{"formula": "Sn₂As₂Te₅", "sg": "P3̄m1, No. 164", "case": "-2% biaxial strain in the (0001) plane", "xc": "r2SCAN+rVV10", "remark": "doubtful", "lowest zone-center optical phonon frequency (negative if imaginary) [cm^-1]": 17.18}
{"formula": "RhAuZr", "sg": "I4mm, No. 107", "xc": "DFT-r2SCAN", "remark": "without LO-TO splitting", "highest-frequency Γ mode without LO–TO splitting [cm^-1]": 183}
{"formula": "TaLuSe₄", "sg": "C2/c, No. 15", "xc": "DFT-HSE06", "cell volume per atom [Å^3/atom]": 24}
{"formula": "layered MoLiO₂", "sg": "R3̄m, No. 166", "case": "at 2 GPa", "xc": "DFT-r2SCAN", "N(E) within ~0.2 eV of EF [states/eV per atom]": 0.235, "Fermi-surface average of vF [10⁵ m/s]": 6.782}
{"formula": "CuSn2", "sg": "Fm-3m", "xc": "SevenNet-0 (machine-learned potential)", "formation energy per atom [eV/atom]": 0.0}
{"formula": "Ga5PSb4", "sg": "R3m", "xc": "DFT-PBEsol", "C33 [GPa]": 114.8, "C44 [GPa]": 29.63, "isotropic Poisson ratio (VRH)": 0.257, "empirical-model Hv [GPa]": 4.892, "longitudinal acoustic velocity (polycrystalline average) [km s⁻¹]": 4.292, "polycrystalline transverse sound velocity [km s⁻¹]": 2.456}
{"formula": "Al₂SSe₂", "sg": "Cc, No. 9", "case": "-2% biaxial strain in the (010) plane", "xc": "DFT-PBEsol", "energy difference ΔE with respect to the unstrained lattice [meV atom⁻¹]": 4.263, "⟨σ∥⟩ (tension positive) [GPa]": -1.493}
{"formula": "NiCoTe₄", "sg": "P2₁/c, No. 14", "xc": "DFT (LDA)", "N(E) within ~0.4 eV of EF [states/eV per atom]": 0.663}
{"formula": "Pt₂PdSb₂", "sg": "R3̄m, No. 166", "case": "-2% uniaxial strain along [1-100]", "xc": "DFT-PBEsol", "N(E) within ~0.2 eV of EF [states/eV per atom]": 0.364, "energy difference ΔE with respect to the unstrained lattice [meV atom⁻¹]": 1.465, "axial stress under uniaxial loading (tensile positive) [GPa]": -1.179}
{"formula": "SnAgLu₂", "sg": "Fm3̄m, No. 225", "case": "on the lattice of Y2AgSn", "xc": "DFT-PBEsol", "λ": 0.805, "electronic mean free path ℓ at 300 K [nm]": 2.037}
{"formula": "AlSiTe₃", "sg": "C2/m, No. 12", "case": "+1% biaxial strain in the (001) plane", "xc": "rVV10", "lowest zone-center optical phonon frequency (negative if imaginary) [cm^-1]": 58.71}
{"formula": "Ni₃Ta₈C", "sg": "P422, No. 89", "xc": "DFT-PBEsol", "remark": "without LO-TO splitting", "highest-frequency Γ mode without LO–TO splitting [cm^-1]": 356}
{"formula": "Cu3S2", "sg": "R32", "case": "on the lattice of Pd3S2", "xc": "DFT-HSE06", "lowest zone-center optical phonon frequency (negative if imaginary) [cm^-1]": 79.56}
{"formula": "V₂HfN", "sg": "P4/nmm, No. 129", "case": "on the lattice of TiV2N", "xc": "DFT-r2SCAN", "N(E) within ~0.2 eV of EF [states/eV per atom]": 0.846}
{"formula": "Re₂W₂S₇Se", "sg": "P3m1, No. 156", "xc": "HSE06+D3(BJ)", "cell volume per atom [Å^3/atom]": 17}
{"formula": "TiBaN₂", "sg": "P4/nmm, No. 129", "xc": "DFT (LDA)", "remark": "without LO-TO splitting", "highest-frequency Γ mode without LO–TO splitting [cm^-1]": 796}
{"formula": "Si₃H₁₂GaN", "sg": "R3m, No. 160", "xc": "HSE06+D3", "calculated direct band gap [eV]": 5.626}
{"formula": "2H-CuYO₂", "sg": "P6₃/mmc, No. 194", "xc": "DFT-PBEsol", "lattice thermal conductivity at 300 K, averaged over x, y and z [W/mK]": 16.68, "in-plane (⊥ c) lattice thermal conductivity at 300 K [W/mK]": 15.34, "c-axis lattice thermal conductivity at 300 K [W/mK]": 19.36, "average lattice thermal conductivity of the isotopically pure crystal at 300 K [W/mK]": 16.92}
{"formula": "HgCd₃STe₃", "sg": "Pm, No. 6", "xc": "mBJ", "hole effective mass (harmonic mean over directions) [m₀]": 0.313}
{"formula": "Ti4PtPd", "sg": "P4/mmm", "xc": "DFT-r2SCAN", "remark": "without LO-TO splitting", "highest-frequency Γ mode without LO–TO splitting [cm^-1]": 323}
{"formula": "SnGeSi", "sg": "P3m1, No. 156", "case": "+2% biaxial strain in the (0001) plane", "xc": "DFT-r2SCAN", "a-axis lattice constant [Å]": 4.257, "c [Å]": 10.15, "ρ_calc [g/cm^3]": 4.576, "average nearest-neighbor distance [Å]": 2.518, "minimum distance from Si to its nearest neighbors [Å]": 2.349, "longest Si–neighbour distance in the first coordination sphere [Å]": 2.607}
{"formula": "Al₂ScLa", "sg": "Fm3̄m, No. 225", "xc": "DFT-HSE06", "remark": "doubtful: it includes the strain energy of another functional's geometry", "formation energy per atom [eV/atom]": -0.4}
{"formula": "AuMgCsS₂", "sg": "Cmme, No. 67", "xc": "DFT-PBEsol", "lowest zone-center optical phonon frequency (negative if imaginary) [cm^-1]": 26.82, "average electronic part of the relative permittivity": 4.998, "static refractive index n(0) averaged over directions": 2.236}
{"formula": "Ga4AlN5", "sg": "R3m", "xc": "DFT-r2SCAN", "formation energy per atom [eV/atom]": -0.8}
{"formula": "thortveitite (Sc₂Si₂O₇)", "sg": "C2/m, No. 12", "case": "+1% uniaxial strain along [001], other dimensions held", "xc": "DFT-r2SCAN", "lowest zone-center optical phonon frequency (negative if imaginary) [cm^-1]": 140.6, "average electronic part of the relative permittivity": 3.335, "static refractive index n(0) averaged over directions": 1.826, "expt.": "unstrained Sc2Si2O7 (thortveitite, C2/m): refractive index = 1.793 (single crystal, at 589 nm, middle principal value)"}
{"formula": "NiTaSi", "sg": "F4̄3m, No. 216", "case": "+2% biaxial strain in the (001) plane, other dimensions held", "xc": "HISS", "lowest zone-center optical phonon frequency (negative if imaginary) [cm^-1]": 226.5}
{"formula": "AlCo₂La", "sg": "R3̄m, No. 166", "xc": "mBEEF", "N(E) within ~0.2 eV of EF [states/eV per atom]": 0.656, "Fermi-surface average of vF [10⁵ m/s]": 3.683, "spin polarisation near the Fermi level [%]": -1.69, "maximum local spin moment [μ_B]": 1.532}
{"formula": "AgPtZr₄", "sg": "P4/mmm, No. 123", "xc": "SOGGA", "cell volume per atom [Å^3/atom]": 20}
{"formula": "Al₂GaScN₄", "sg": "P4̄2m, No. 111", "xc": "AM05", "formation energy per atom [eV/atom]": -1.3}
{"formula": "Pt₄SiP", "sg": "R3̄m, No. 166", "xc": "DFT-HSE06", "cell volume per atom [Å^3/atom]": 15}
{"formula": "TaLaSr₂O₆", "sg": "C2/m, No. 12", "xc": "DFT-HSE06", "formation energy per atom [eV/atom]": -3.2}
{"formula": "hexagonal diamond Sn", "sg": "P6₃/mmc, No. 194", "xc": "r2SCAN-L", "cell volume per atom [Å^3/atom]": 36, "expt.": "Sn (I41/amd): volume = 27.06 Å³/atom (298 K, diffraction)"}